GdHgAsO (space group P4/nmm) was studied in MACE-MPA-0 (machine-learned potential) (remark: without LO-TO splitting), where its highest zone-center phonon equals 381 cm-1. Within r2SCAN+rVV10, AgPbSeF (space group P4/nmm) ((001)-plane biaxial strain: -2%) is found to have a hole mass (harmonic mean over directions) of 0.819 m_e. UPd5Al2 (space group I4/mmm) was studied in HSE06 (remark: doubtful: it includes the strain energy of another functional's geometry), where its formation energy equals -1.05 eV/atom. Within r2SCAN0, Hf2SnSSe5 (space group P3m1) ((0001)-plane biaxial strain: -1%) is found to have a theoretical band gap of 1.88 eV. Fe4Pd4Pt5 (space group I4/m) (constrained to the Fe4Pd4Ni5 lattice) was studied in PBEsol, where its density of states within about 0.4 eV of the Fermi level equals 0.859 states/eV per atom, its spin polarisation near the Fermi level equals -15.54 % and its largest spin moment on one atom equals 2.801 μB. Within r2SCAN, WCoNi6 (space group Fmmm) is found to have a magnetic moment of 0.40 μB/atom. CuCoP2O7 (space group C2) (at 8 GPa) was studied in PBEsol, where its largest spin moment on one atom equals 2.773 μB. Within PBEsol, B2 CuTi (space group Pm-3m) is found to have a bulk modulus of 142 GPa. Within MACE-MPA-0 (machine-learned potential), Mn2CoGe (space group P4/mmm) ((001)-plane biaxial strain: +3%) is found to have a volume of 12.5 Å³/atom. Mn2C (space group P63/mmc) was studied in r2SCAN, where its theoretical band gap equals 0.00 eV. CdBe2HgS4 (space group I-42m) was studied in LDA (remark: doubtful: it includes the strain energy of another functional's geometry), where its formation energy equals -0.76 eV/atom. Nb2Cr2CN2 (space group Imm2) was studied in PBEsol (remark: doubtful), where its magnetic moment equals 0.19 μB/atom. Within r2SCAN, Zr3InN2 (space group P63/mmc) (at 4 GPa) is found to have a density of states within about 0.4 eV of the Fermi level of 0.455 states/eV per atom. Within r2SCAN, La3S4 (space group Cmmm) is found to have a volume of 29.2 Å³/atom. Experimentally, La3S4 (I-43d) has a volume of 23.52 Å³/atom (diffraction). Mg2PbZnTe4 (space group Pm) (constrained to the Mg2HgZnTe4 lattice) was studied in r2SCAN, where its electron effective mass equals 0.24 m_e. Within HSE12s, Y2O (space group P-3m1) is found to have a density of states within about 0.2 eV of the Fermi level of 0.876 states/eV per atom and a mean Fermi velocity of 3.431 10⁵ m/s.